With r²SCAN+rVV10, we obtain for La3TiSb5 (P6_3/mcm) (remark: metallic, and in good metals electrons carry most of the heat) a κ_e at 300 K (Wiedemann–Franz, r2SCAN) of 15 W/(m·K), a Pugh's ratio B/G of 1.76, a v_l of 4.00 km/s, a transverse wave speed c_T of 2.28 km/s, an average sound velocity of 2.53 km/s, a θ_D of 249 K and a minimum phonon thermal conductivity of 0.52 W/(m·K). In experiments on it, the Debye temperature is 223 K (calorimetric, relaxation calorimetry).
With r2SCAN, we obtain for YCuIn5 (P4/mmm) (remark: metallic, and in good metals electrons carry most of the heat) a Wiedemann–Franz estimate of κ_e at T = 300 K of 46 W/(m·K), a Pugh's ratio B/G of 2.87, a v_l of 3.54 km/s, a transverse wave speed c_T of 1.73 km/s, an average sound velocity of 1.94 km/s, a θ_D of 203 K and a minimum phonon thermal conductivity of 0.48 W/(m·K).
With r2SCAN, we obtain for Ti2WCu (P4/mmm) (remark: metallic, and in good metals electrons carry most of the heat) a Wiedemann–Franz estimate of κ_e at T = 300 K of 24 W/(m·K), a Pugh's ratio B/G of 2.91, a v_l of 4.98 km/s, a transverse wave speed c_T of 2.42 km/s, an average sound velocity of 2.72 km/s, a θ_D of 327 K and a minimum phonon thermal conductivity of 0.89 W/(m·K).
With r2SCAN, we obtain for SrGaSn (P3m1) (remark: metallic, and in good metals electrons carry most of the heat) a Wiedemann–Franz estimate of κ_e at T = 300 K of 9.2 W/(m·K), a Pugh's ratio B/G of 1.36, a v_l of 4.00 km/s, a transverse wave speed c_T of 2.44 km/s, an average sound velocity of 2.69 km/s, a θ_D of 261 K and a minimum phonon thermal conductivity of 0.53 W/(m·K).
Calculations on HfNbPd (P4/nmm) with r2SCAN (remark: metallic, and in good metals electrons carry most of the heat) yield a Wiedemann–Franz estimate of κ_e at T = 300 K of 29 W/(m·K), a Pugh's ratio B/G of 2.88, a v_l of 4.42 km/s, a transverse wave speed c_T of 2.15 km/s, an average sound velocity of 2.42 km/s, a θ_D of 274 K and a minimum phonon thermal conductivity of 0.70 W/(m·K).
With r2SCAN, we obtain for ZrPdIn2 (P4/mmm) (remark: metallic, and in good metals electrons carry most of the heat) a Wiedemann–Franz estimate of κ_e at T = 300 K of 51 W/(m·K), a Pugh's ratio B/G of 2.36, a v_l of 4.47 km/s, a transverse wave speed c_T of 2.32 km/s, an average sound velocity of 2.60 km/s, a θ_D of 287 K and a minimum phonon thermal conductivity of 0.70 W/(m·K).
Calculations on RuAgZn2 (P4/mmm) with r2SCAN (remark: metallic, and in good metals electrons carry most of the heat) yield a Wiedemann–Franz estimate of κ_e at T = 300 K of 110 W/(m·K), a Pugh's ratio B/G of 2.28, a v_l of 5.05 km/s, a transverse wave speed c_T of 2.66 km/s, an average sound velocity of 2.97 km/s, a θ_D of 365 K and a minimum phonon thermal conductivity of 0.98 W/(m·K).
Calculations on Ta2Te (P4/nmm) with r²SCAN+rVV10 (remark: metallic, and in good metals electrons carry most of the heat) yield a κ_e at 300 K (Wiedemann–Franz, r2SCAN) of 3.2 W/(m·K), a Pugh's ratio B/G of 2.53, a v_l of 2.98 km/s, a transverse wave speed c_T of 1.52 km/s, an average sound velocity of 1.70 km/s, a θ_D of 182 K and a minimum phonon thermal conductivity of 0.43 W/(m·K).